When trigonal SnPb₂SeTe₂ (P3̄m1, No. 164) is calculated with DFT (r2SCAN), the CBM effective mass is 0.14 m_0.
When PdPtNi6Si8 (Pm) is calculated with MACE-MPA-0 (machine-learned potential), the average volume per atom is 12.8 A^3/atom.
We ran PET-OMat-S (machine-learned potential) on stannite-type Cu₂CoSnS₄ (remark: not the ground state) and found that its average volume per atom is 19.8 A^3/atom. In experiments on it, the volume is 19.63 Å³/atom (diffraction).
We ran DFT (LDA) on tetragonal Rh₂Cu (I4/mcm, No. 140) (+1.5% biaxial strain in the (100) plane) and found that its net magnetic moment μ is 0.45 μB/atom.
We ran HSE06@PBE on a nanosheet of WMoTe₄ and found that its VBM depth below vacuum is 4.88 eV.
We ran AM05 on monoclinic TlPbI₂Br (P2₁/m, No. 11) and found that its calculated E_gap is 1.72 eV.
When orthorhombic ReMoO₆ (Imma, No. 74) (at 4.5 GPa) is calculated with CHGNet 0.3.0 (machine-learned potential), the average volume per atom is 13.7 A^3/atom.
We ran DFT-PBEsol on cubic CrN (Fm3̄m, No. 225) (on the lattice of NbN) and found that its net magnetic moment μ is 1.41 μB/atom.